Q: What does mBEEF give for RbSbTe2 (R3m)?
A: The theoretical widest gap near the Fermi level is 0.851 eV and the theoretical gap between filled and empty levels is 0.851 eV.

Q: What does GGA-PBEsol give for W substituting for Ge in rutile GeO2 (P42/mnm) (1 in 16)?
A: The theoretical widest gap near the Fermi level is 1.575 eV and the theoretical gap between filled and empty levels is 0.000 eV.
When undoped GeO2 (rutile, P42/mnm) is measured, the optical gap is 5.35 eV (direct-allowed transition).

Task: estimate the HSE06+D3(BJ) result for the point defect Sn_As in monoclinic AsS2Sb2 (No. 12) (1 out of 6).
Answer: theoretical widest gap near the Fermi level 0.394 eV and theoretical gap between filled and empty levels 0.000 eV

Task: estimate the HISS result for orthorhombic BrI2KSr (No. 63).
Answer: theoretical widest gap near the Fermi level 5.069 eV and theoretical gap between filled and empty levels 5.069 eV

Task: estimate the GGA-PBEsol result for the point defect Sr_Ba (11-fold site) in triclinic Ba2N3P (No. 2) (1 out of 12).
Answer: theoretical widest gap near the Fermi level 1.893 eV and theoretical gap between filled and empty levels 1.893 eV

Task: estimate the GGA-PBEsol result for orthorhombic AlAsInP (No. 31).
Answer: theoretical widest gap near the Fermi level 1.200 eV and theoretical gap between filled and empty levels 1.200 eV

Task: estimate the HSE result for the point defect Fe_Mg in wurtzite-stannite Cu2MgSe4Si (1 out of 8).
Answer: theoretical widest gap near the Fermi level 2.092 eV, theoretical gap between filled and empty levels 2.092 eV, net spin moment of the cell 4 μB and largest spin moment on one atom 3.587 μB

Q: What does r²SCAN+rVV10 give for a neutral Se-on-Te antisite (site 1 of 3) in W3MoSe2Te6 (P-6m2) (36-atom cell)?
A: The theoretical widest gap near the Fermi level is 0.458 eV and the theoretical gap between filled and empty levels is 0.458 eV.

Q: What does HSE give for K2CuP (Cmcm)?
A: The theoretical widest gap near the Fermi level is 1.896 eV and the theoretical gap between filled and empty levels is 1.896 eV.

Task: estimate the CAM-B3LYP result for tetragonal AgCu2PSe4 (No. 121).
Answer: theoretical widest gap near the Fermi level 3.827 eV and theoretical gap between filled and empty levels 3.827 eV

Task: estimate the HSE result for the point defect V_N^{0} in orthorhombic C2I3N2Rb (No. 59) (periodic cell with 32 atoms) (remark: doubtful).
Answer: theoretical widest gap near the Fermi level 1.686 eV

Task: estimate the HSE result for rhombohedral BiBr6InK2 (No. 146).
Answer: theoretical widest gap near the Fermi level 2.610 eV and theoretical gap between filled and empty levels 2.610 eV

Task: estimate the HSE result for S substituting for F in K2TlGaF6 (R-3) (1 in 18).
Answer: theoretical widest gap near the Fermi level 3.230 eV, theoretical gap between filled and empty levels 1.533 eV, net spin moment of the cell 1 μB and largest spin moment on one atom 0.535 μB

Q: What does HSE give for the point defect C_O (3-fold site) in M-type O4TaY (6.25% C doping)?
A: The theoretical widest gap near the Fermi level is 2.547 eV, the theoretical gap between filled and empty levels is 2.547 eV, the net spin moment of the cell is 2 μB and the largest spin moment on one atom is 1.060 μB.
In the lab, undoped O4TaY (C2/c) shows an optical gap of 5.0 eV (single crystal, absorption edge from Tauc plots of polarized transmittance).

Task: estimate the MS-B86bl result for the point defect V_Se^{0} (site 1 of 2) in monoclinic ordered ZnS0.75Se0.25 (No. 8) (periodic cell with 32 atoms).
Answer: theoretical widest gap near the Fermi level 1.844 eV and theoretical gap between filled and empty levels 1.844 eV

Q: What does r²SCAN give for monoclinic BaCuP3Si2 (No. 11)?
A: The theoretical widest gap near the Fermi level is 0.768 eV and the theoretical gap between filled and empty levels is 0.768 eV.

Q: What does HSE give for the point defect Cd_Hg (site 2 of 5) in trigonal Hg5S6Zn (No. 156) (1 out of 20)?
A: The theoretical widest gap near the Fermi level is 0.704 eV and the theoretical gap between filled and empty levels is 0.704 eV.

Task: estimate the HSE result for monoclinic Ge4S3Se5Sn4 (No. 6).
Answer: theoretical widest gap near the Fermi level 1.250 eV and theoretical gap between filled and empty levels 1.250 eV

Task: estimate the GGA-PBEsol result for orthorhombic InN4ScY2 (No. 65).
Answer: theoretical widest gap near the Fermi level 0.747 eV and theoretical gap between filled and empty levels 0.747 eV

Q: What does DSH give for orthorhombic AgC2N3 (No. 62)?
A: The theoretical widest gap near the Fermi level is 6.358 eV and the theoretical gap between filled and empty levels is 6.358 eV.

Q: What does HSE give for the point defect Ge_P (site 3 of 4) in monoclinic AlAs2In5P4 (No. 6) (1 out of 16)?
A: The theoretical widest gap near the Fermi level is 1.103 eV and the theoretical gap between filled and empty levels is 0.000 eV.

Q: What does r²SCANh give for Cl substituting for F (6-fold site) in K2ZnF4 (I4/mmm) (1 in 20)?
A: The theoretical widest gap near the Fermi level is 6.015 eV and the theoretical gap between filled and empty levels is 6.015 eV.

Q: What does HSE give for the point defect Ga_Al in rhombohedral AlLaO3 (No. 167) (1 out of 8)?
A: The theoretical widest gap near the Fermi level is 5.468 eV and the theoretical gap between filled and empty levels is 5.468 eV.
When undoped AlLaO3 (perovskite, R-3c) is measured, the band gap is 5.6 eV.

Task: estimate the HSE result for the point defect Vac_O^{0} (3-fold site) in orthorhombic BiO4V (No. 52) (periodic cell with 48 atoms).
Answer: theoretical widest gap near the Fermi level 1.755 eV and theoretical gap between filled and empty levels 1.755 eV

Q: What does LAK give for Se substituting for As (site 7 of 8) in Ga7AlAs8 (P3m1) (12.5% Se)?
A: The theoretical widest gap near the Fermi level is 0.362 eV and the theoretical gap between filled and empty levels is 0.000 eV.

Q: What does HSE give for the point defect La_Y^{0} in monoclinic La2LuO6Y (No. 14) (periodic cell with 40 atoms)?
A: The theoretical widest gap near the Fermi level is 6.142 eV and the theoretical gap between filled and empty levels is 6.142 eV.

Task: estimate the r²SCAN result for Te substituting for Se (site 2 of 3) in SnPSe3 (P21/c) (1 in 24).
Answer: theoretical widest gap near the Fermi level 1.772 eV and theoretical gap between filled and empty levels 1.772 eV
Measurements on undoped SnPSe3 (P21/c) find a band gap of 1.73 eV (single crystal).

Q: What does GW (G0W0 from r²SCAN) give for the point defect Cu_Li in ferroelectric LiNbO3 (No. 161) (25% Cu doping)?
A: The theoretical widest gap near the Fermi level is 2.492 eV and the theoretical gap between filled and empty levels is 2.492 eV.
Measurements on undoped LiNbO3 (trigonal, R3c) find a band gap of 4.2 eV (single crystal).

Q: What does HSE give for the point defect Au_Ge in stannite Cu2GeSe4Zn (No. 121) (1 out of 4) (remark: doubtful: a missing or small moment may come from starting with too little spin, or none)?
A: The theoretical widest gap near the Fermi level is 0.376 eV and the theoretical gap between filled and empty levels is 0.000 eV.
As measured, undoped Cu2GeSe4Zn (phase not stated) has a band gap of 1.63 eV (direct).

Task: estimate the HISS result for trigonal As6BiK3Se12 (No. 147).
Answer: theoretical widest gap near the Fermi level 2.445 eV and theoretical gap between filled and empty levels 2.445 eV

Q: What does PBEsol+U give for the point defect Bi_Sn (site 1 of 2) in tetragonal As4BeSn2Zn (No. 82) (1 out of 10) (remark: doubtful: the moment doesn't fit the electron count, so bands are partly filled on this k-mesh)?
A: The theoretical widest gap near the Fermi level is 0.333 eV and the theoretical gap between filled and empty levels is 0.000 eV.

Q: What does HSE give for the point defect Rh_Cu in orthorhombic Cu2MgS4Si (No. 31) (1 out of 8) (remark: doubtful)?
A: The theoretical widest gap near the Fermi level is 2.008 eV.
In the lab, undoped Cu2MgS4Si (orthorhombic, Pmn21) shows a band gap of 3.2 eV.